rock-salt vanadium monocarbide | LDA | volume: 8.6 Å³/atom [measured: volume 9.14 Å³/atom (diffraction)]
ordered Ga0.5Al0.5As0.875Sb0.125 (space group Pm, #6) | PET-MAD-S 1.6 (machine-learned potential) | volume: 23.6 Å³/atom
Ti4MoC5 (space group R-3m, #166), +1.5% [0001] uniaxial strain | SCAN | calculated band gap: 0.00 eV
cuprous aluminum chloride (space group P2/m, #10), +2.4% strain along the [100] axis, no transverse cell relaxation | PBE+D4 | calculated minimum direct band gap: 1.590 eV [measured: unstrained CuAlCl4 (P-42c): optical gap 4.39 eV (powder, diffuse reflectance)]
WC-type molybdenum mononitride | PET-MAD-S 1.6 (machine-learned potential) | single-crystal elastic constant C44: 89.99 GPa | Poisson's ratio ν_H in the Hill approximation: 0.310 | polycrystalline longitudinal sound velocity: 6.755 km s⁻¹ | transverse elastic wave velocity in the polycrystal: 3.546 km s⁻¹ | Debye temperature derived from elastic moduli: 546.2 K
Mg2SnSe3 (space group Immm) | MACE-MPA-0+D3(BJ) (machine-learned potential) | bulk modulus B_0: 61 GPa
fcc platinum | PBEsol | volume: 15.0 Å³/atom [measured: volume 15.08 Å³/atom (diffraction)]
Ge2Y2Te5 (space group P-3m1, #164) | rev-vdW-DF2 | calculated band gap: 0.91 eV